First-principles data

In the lab, Nb2SnC (P63/mmc) shows a bulk modulus of 180 GPa (211 MAX phase, hexagonal, powder, 300 K, high-pressure synchrotron XRD in DAC). At the r2SCAN level, niobium tin carbide MAX phase shows a bulk modulus B0 of 171 GPa.
Measurements on MnFe2O4 (Fd-3m) find a bulk modulus of 185 GPa (spinel). At the RPBE level, spinel manganese ferrite shows a bulk modulus B0 of 139 GPa.
Measurements on BaClF (P4/nmm) find a bulk modulus of 45 GPa (powder, high-pressure X-ray diffraction). At the AM05 level, matlockite-type barium fluorochloride shows a bulk modulus B0 of 43 GPa.
As measured, Ti3GeC2 (P63/mmc) has a bulk modulus of 179 GPa (anvil cell compression). According to r²SCAN+rVV10, 312 MAX phase Ti3GeC2 has a bulk modulus B0 of 192 GPa.
Experiment gives LaAl2 (Fd-3m) a bulk modulus of 69 GPa. According to MS2, C15 lanthanum dialuminide has a bulk modulus B0 of 72 GPa.
As measured, TiSi2 (Fddd) has a bulk modulus of 148.9 GPa (single crystal, Hill average of Nakamura's measured elastic constants). At the OFR2 level, C54 TiSi2 (Fddd) shows a bulk modulus B0 of 148 GPa.
As measured, EuSe (Fm-3m) has a bulk modulus of 48 GPa (cubic). At the PBEsol, Reuss's bound at 300 K, on the crystal relaxed again in that level, rock-salt EuSe (Fm-3m) shows a bulk modulus B0 of 48 GPa.
Experiment gives Ir (Fm-3m) a bulk modulus of 370 GPa (polycrystal, 298 K). At the PBEsol, Reuss's bound at 300 K, on the crystal relaxed again in that level, face-centered cubic iridium shows a bulk modulus B0 of 376 GPa.
Experiment gives As4S3 (Pnma) a bulk modulus of 17 GPa (β, 298 K, isothermal). According to rev-vdW-DF2, dimorphite (As4S3) (Pnma) has a bulk modulus B0 of 10 GPa.
Experimentally, LiI (Fm-3m) has a bulk modulus of 17.1 GPa (ultrasonics). According to HSE06, LiI (Fm-3m) has a bulk modulus B0 of 20 GPa.
As measured, Mn3O4 (I41/amd) has a bulk modulus of 137 GPa (hausmannite, powder, isothermal, K' assumed 4, diamond anvil cell XRD). According to r²SCAN, under hydrostatic pressure, Mn3O4 (I41/amd) has a bulk modulus B0 of 140 GPa.
Measurements on RbBr (Fm-3m) find a bulk modulus of 13 GPa (rocksalt, 293 K). According to PBEsol, rock-salt rubidium bromide (Fm-3m, no. 225) has a bulk modulus B0 of 14 GPa.
Experiment gives CeOs4P12 (Im-3) a bulk modulus of 150 GPa (filled skutterudite, LaFe4P12 type, x-ray diffraction). At the r2SCAN level, CeOs4P12 (Im-3) shows a bulk modulus B0 of 189 GPa.
Experiment gives AgCl (Fm-3m) a bulk modulus of 44.1 GPa. At the RPBE level, chlorargyrite (silver chloride) shows a bulk modulus B0 of 30 GPa.
As measured, Y (P63/mmc) has a bulk modulus of 41.2 GPa (298 K). According to rev-vdW-DF2, hcp yttrium has a bulk modulus B0 of 42 GPa.
As measured, NiF2 (P42/mnm) has a bulk modulus of 120.7 GPa (adiabatic). According to PBEsol, Reuss's bound at 300 K, on the crystal relaxed again in that, rutile nickel fluoride has a bulk modulus B0 of 118 GPa.
Experiment gives CoSb3 (Im-3) a bulk modulus of 82 GPa (skutterudite, 298 K, 95% dense). At the r²SCAN0 level, CoSb3 (Im-3) shows a bulk modulus B0 of 95 GPa.
When La (P63/mmc) is measured, the bulk modulus is 28 GPa (293 K, adiabatic). At the SCAN level, dhcp La (P63/mmc) shows a bulk modulus B0 of 23 GPa.
Experimentally, CaF2 (Fm-3m) has a bulk modulus of 84.1 GPa (single crystal, 298 K, from single-crystal elastic constants). According to AFQMC, under hydrostatic pressure, fluorite calcium fluoride (geometry optimized with r2SCAN) (remark: in a supercell of 6 atoms, carried to the infinite crystal by the RPA) has a bulk modulus B0 of 86 GPa.
In experiments on Y2Ti2O7 (Fd-3m), the bulk modulus is 204 GPa (high-pressure X-ray diffraction). According to SCAN, pyrochlore yttrium dititanate has a bulk modulus B0 of 203 GPa.
Experimentally, V2O3 (R-3c) has a bulk modulus of 197 GPa (powder, synchrotron X-ray diffraction in helium to 18.9 GPa). At the r²SCANh level, corundum-type V2O3 (R-3c) shows a bulk modulus B0 of 227 GPa.
In the lab, SnTe (Fm-3m) shows a bulk modulus of 43.5 GPa (cubic, 300 K). According to revPBE+D3, NaCl-type tin telluride has a bulk modulus B0 of 48 GPa.
Experiment gives Li (Im-3m) a bulk modulus of 12 GPa (bcc). According to r²SCAN, Reuss's bound at 300 K, body-centered cubic lithium has a bulk modulus B0 of 12 GPa.
At the vdW-DF2 level, Bi2ZnB2O7 (bismuth zinc oxyborate) (Pba2, no. 32) shows a bulk modulus B0 of 89 GPa.